Computed values

## Cu₂Co₃Pt in No. 65
EAM (force field) results
remark: doubtful: it relaxed to a cell whose proportions differ from the given one's by over 8%; without LO-TO splitting
highest-frequency Γ mode without LO–TO splitting: 292 cm-1

## sillimanite (Al₂SiO₅)
PBE results
atomic volume: 10.7 Å3/atom
experiment: volume 10.35 Å³/atom (diffraction)

## aluminum orthotantalate in No. 12, under uniaxial strain of -1.5% in the [010] direction
PET-OMat-S+D3(BJ) (machine-learned potential) results
atomic volume: 11.8 Å3/atom
experiment: unstrained AlTaO4 (C2/m): volume 11.73 Å³/atom (diffraction)

## ordered W₀.₅Mo₀.₅N in No. 156
PBE results
frequency of the lowest Γ-point optical mode (negative values denote imaginary frequencies): 93.95 cm-1

## TiTaC2 in P4/mmm
PET-OMAD-S (machine-learned potential) results
elastic stiffness c44: 130.6 GPa
Voigt-Reuss-Hill Poisson ratio ν_VRH: 0.239
polycrystalline longitudinal sound velocity: 7.043 km/s
transverse sound velocity vt of the polycrystalline aggregate: 4.125 km/s
Debye temperature ΘD from the average sound velocity: 623.0 K

## wurtzite beryllium telluride in No. 186
GFN1-xTB (tight binding) results
bulk modulus K: 88 GPa
experiment: BeTe (F-43m): bulk modulus 66.8 GPa

## lead(II) zirconate in No. 38
HSE06 results
calculated lowest direct bandgap: 3.985 eV

## ordered VSe₀.₅Te₁.₅ in No. 164
PBE results
remark: doubtful: it includes the strain energy of another functional's geometry
formation energy: -0.37 eV/atom

## Cu₂Ta₂P₃Cl₃ in No. 38
LDA results
density of states within about 0.2 eV of the Fermi energy: 0.474 states/eV per atom

## Li2SbNbO6 in R-3, +1% uniaxial strain along [11-20]
PW91 results
remark: doubtful: it includes the strain energy of another functional's geometry
strain energy Es: -0.751 meV per atom

## pyrite-type palladium disulfide
PBEsol results
density of states within about 0.4 eV of the Fermi energy: 0.555 states/eV per atom

## TiW₃Co₈ in No. 115
r2SCAN results
remark: doubtful
net magnetic moment μ: 1.03 μ_B/atom

## w-boron nitride, +1% (101̄0) biaxial strain
HSE06+D3(BJ) results
calculated Eg: 6.50 eV
experiment: unstrained BN (hexagonal, P63/mmc): band gap 5.9 eV (direct)

## ordered Cd₀.₇₅Hg₀.₂₅Se in No. 8
PET-OMat-S+D3(BJ) (machine-learned potential) results
atomic volume: 28.9 Å3/atom

## C15 HfV₂ in No. 227
r2SCAN results
atomic volume: 16.1 Å3/atom
experiment: volume 16.87 Å³/atom (diffraction)

## barium hydride bromide in No. 129, in the BaFBr lattice
HSE06@PBE results
calculated lowest direct bandgap: 4.255 eV

## AuCrS₂ in No. 166
PBE results
remark: doubtful: it includes the strain energy of another functional's geometry
formation energy: -0.52 eV/atom

## NbW6 in C2/m, +3% biaxial strain in the (001) plane
WC results
calculated Eg: 0.00 eV

## platinum diarsenide in No. 205
PBE+D3(BJ) results
isotropic shear modulus μ (Hill approximation): 90.45 GPa
polycrystalline Young's modulus (Hill): 226.5 GPa
elastic stiffness c11: 319.5 GPa
elastic stiffness c12: 68.52 GPa
elastic stiffness c44: 72.48 GPa
Voigt-Reuss-Hill Poisson ratio ν_VRH: 0.252

## cubic perovskite potassium trifluoronickelate
r2SCAN results
remark: not the ground state; without LO-TO splitting
highest-frequency Γ mode without LO–TO splitting: 444 cm-1
experiment: highest zone-centre phonon 446 cm⁻¹ (cubic perovskite, infrared-active stretching mode, infrared spectroscopy)

## VTaO₄ in No. 65, 15 GPa
MACE-MPA-0 (machine-learned potential) results
atomic volume: 10.8 Å3/atom

## InGa₂Al₃P₆ in No. 6
PBEsol results
frequency of the lowest Γ-point optical mode (negative values denote imaginary frequencies): 58.75 cm-1
average high-frequency dielectric constant: 9.501
n_avg (long-wavelength limit, mean over directions): 3.082

## In₃AlB₂N₆ in No. 38
rev-vdW-DF2 results
formation energy: -0.02 eV/atom

## D022-TiGa₃
PBE results
remark: without LO-TO splitting
highest-frequency Γ mode without LO–TO splitting: 261 cm-1